DFT results

We ran HSE12 on Ir<sub>Si</sub> in chalcopyrite ZnSiAs<sub>2</sub> in I-42d (site fraction 1/8) (remark: doubtful) and found that its calculated widest gap near the Fermi level is 0.482 eV, its net spin moment of the cell is 1 μB and its largest spin moment on one atom is 0.429 μB. In experiments on undoped ZnSiAs2 (chalcopyrite, I-42d), the band gap is 1.7 eV (298 K).
When La<sub>3</sub>YO<sub>6</sub> in R-3 is calculated with r²SCAN+rVV10, the calculated widest gap near the Fermi level is 4.237 eV and the calculated gap between filled and empty levels is 4.237 eV.
When neutral Vac<sub>Zn</sub> in LaZnF<sub>5</sub> in C2/c (supercell size: 28 atoms) is calculated with HSE06, the calculated widest gap near the Fermi level is 6.648 eV, the calculated gap between filled and empty levels is 1.459 eV, the net spin moment of the cell is 2 μB and the largest spin moment on one atom is 0.291 μB.
When As substituting for Sb (site 1 of 3) in Ga7P4Sb3 in Cm (1 in 9) is calculated with HSE06, the calculated widest gap near the Fermi level is 0.278 eV and the calculated gap between filled and empty levels is 0.278 eV.
We ran TASK on Si<sub>Al</sub> in Al<sub>2</sub>BiSbO<sub>8</sub> in Cmmm (site fraction 1/4) and found that its calculated widest gap near the Fermi level is 1.958 eV and its calculated gap between filled and empty levels is 0.000 eV.
We ran HISS on Bi<sub>Se</sub> in a sheet of Ga<sub>2</sub>SeS (site fraction 1/8) and found that its calculated widest gap near the Fermi level is 1.504 eV, its calculated gap between filled and empty levels is 0.896 eV, its net spin moment of the cell is 1 μB and its largest spin moment on one atom is 0.268 μB.
We ran HSE06 on BaCu2S2 in Pnma and found that its calculated widest gap near the Fermi level is 2.076 eV and its calculated gap between filled and empty levels is 2.076 eV. When BaCu2S2 (Pnma) is measured, the band gap is 2.3 eV (α).
When N<sub>O</sub> (next to 3 Al and 1 Mg) in Mg<sub>2</sub>GaAl<sub>3</sub>O<sub>8</sub> in R3m (site fraction 1/32) is calculated with HSE06, the calculated widest gap near the Fermi level is 2.356 eV, the calculated gap between filled and empty levels is 2.349 eV, the net spin moment of the cell is 1 μB and the largest spin moment on one atom is 0.627 μB.
We ran optPBE-vdW on Fe<sub>Sc</sub> (site 2 of 2) in Sc<sub>2</sub>PbZrO<sub>6</sub> in R3 (site fraction 1/8) and found that its calculated widest gap near the Fermi level is 1.128 eV and its calculated gap between filled and empty levels is 1.128 eV.
When Pb substituting for Ag (site 1 of 3) in Ag2SnTe3 in Fdd2 (1 in 8) is calculated with r2SCAN, the calculated widest gap near the Fermi level is 0.208 eV and the calculated gap between filled and empty levels is 0.000 eV. Experimentally, undoped Ag2SnTe3 (phase not stated) has a band gap of 0.08 eV (thermal gap, transport).
We ran HSE06 on Sb<sub>Te</sub> (next to 2 Cd and 2 Mg) in Mg<sub>3</sub>CdTe<sub>4</sub> in P-4m2 (site fraction 1/16) (remark: doubtful) and found that its calculated widest gap near the Fermi level is 1.742 eV, its net spin moment of the cell is 1 μB and its largest spin moment on one atom is 0.410 μB. As measured, Mg3CdTe4 (alloy, F-43m) has a band gap of 2.8 eV (film).
We ran HSEsol+SOC on a neutral S-on-Se antisite (site 2 of 8) in TiSn4S2Se8 in P3m1 (60-atom cell) (remark: doubtful: the cells may differ in a second way, such as a distortion that only some of them made, so their differences needn't come from the stated change) and found that its calculated widest gap near the Fermi level is 0.610 eV and its calculated gap between filled and empty levels is 0.610 eV.